DFT results

Q: What does r²SCAN give for TiMoSi4 (P4/mmm)?
A: The basal-plane resistivity due to electron-phonon scattering at 300 K is 20.42 μΩ·cm, the phonon contribution to the c-axis resistivity at 300 K is 31.68 μΩ·cm, the dimensionless electron–phonon coupling λ_el-ph is 0.467 and the electron MFP at 300 K is 8.122 nm.

Task: estimate the r²SCAN result for Ba2CrTeO6 (Fm-3m) (remark: without LO-TO splitting).
Answer: ω_max(Γ) 537 cm^-1

Q: What does PET-OMat-S (machine-learned potential) give for Al4BAs5 (R3m)?
A: The G_H is 42.07 GPa, the Young's modulus (Voigt–Reuss–Hill average) is 105.7 GPa, the elastic constant C11 is 128.6 GPa, the elastic constant C12 is 44.93 GPa, the elastic constant C13 is 36.52 GPa and the elastic constant C33 is 160.1 GPa.

Q: What does SevenNet-l3i5 (machine-learned potential) give for 2H-CuGaO2 (P63/mmc)?
A: The E_f is -1.33 eV atom⁻¹.

Q: What does r²SCAN give for Ga4AlBP6 (P3m1)?
A: The calculated E_g is 0.95 eV.

Q: What does OFR2 give for Ga3BP4 (P-4m2) (+2.25% (001) biaxial strain)?
A: The mean atomic volume is 18.3 A^3/atom.

Task: estimate the PBEsol result for CaC2-type YC2 (uniaxial strain ε = -2% along [110]).
Answer: calculated E_g 0.00 eV
As measured, unstrained YC2 (I4/mmm) has a band gap of 0 eV (a metal, no gap).

Task: estimate the PBEsol result for Ni2CuIn (I4/mmm).
Answer: compression modulus 166 GPa

Task: estimate the evGW0@r2SCAN result for Rb2InBiBr4Cl2 (P1).
Answer: calculated E_g 3.39 eV

Q: What does OFR2 give for Hf2Ti2CN3 (P-3m1)?
A: The mean atomic volume is 10.7 A^3/atom.

Task: estimate the r²SCAN result for CuAl2Se4 (I-42m).
Answer: E_f -0.75 eV atom⁻¹

Q: What does WC give for BaTe (P6_3/mmc) (remark: doubtful: it includes the strain energy of another functional's geometry)?
A: The E_f is -1.71 eV atom⁻¹.
When BaTe (Fm-3m) is measured, the formation enthalpy is -64.4 kcal/mol (298 K).